Computed values

## Al₄Ni₃Rh (P4/mmm)
r2SCAN meta-GGA results
density of states within about 0.2 eV of the Fermi level: 0.501 states/eV per atom
shear modulus (Hill average): 77.10 GPa
Young's modulus (Hill average): 203.0 GPa
elastic constant C11: 226.2 GPa
elastic constant C12: 166.6 GPa
elastic constant C13: 158.6 GPa

## Li₂MgNa₂Te₄Zn (Cm), [010] axis strained uniaxially by +3.6%
BLYP results
hole mass (harmonic mean over directions): 0.567 m_e

## CoPd₃ (P4/nmm), keeping the CoNi₃ lattice
MS0 results
magnetic moment: 0.55 μB per atom
lab value: unstrained CoPd3 (phase not stated): saturation moment per atom = 0.84 μB

## MgPt₄Sn₂Sr (R3̄m), under uniaxial strain of +1.5% in the [0001] direction, other dimensions fixed
v2-sregTM results
density of states within about 0.2 eV of the Fermi level: 0.358 states/eV per atom

## C₁₆H₄Cl₄N₄ (P1̄), (001) biaxial strain, ε = +0.5%
HSE06+D3(BJ) results
electron effective mass: 4.14 electron masses

## Pt₃Sb₄Sr₂Zr (P4̄m2), (001) biaxial strain, ε = -1.2%
r2SCAN meta-GGA results
strain normal to the (001) plane: 1.418 %

## fluorite-type O₂Pb
r2SCAN meta-GGA results
volume: 12.6 Å³ per atom
lab value: O2Pb (P42/mnm): volume = 13.88 Å³/atom (diffraction)

## As₄Ga₃In₃Sb₂ (P3m1)
PET-OMAD-S (machine-learned potential) results
elastic constant C44: 11.64 GPa
Poisson's ratio (Hill average): 0.338
Vickers hardness (empirical estimate): 2.759 GPa
longitudinal speed of sound in a polycrystal: 3.677 km/s
transverse speed of sound in a polycrystal: 1.818 km/s
elastic Debye temperature: 201.4 K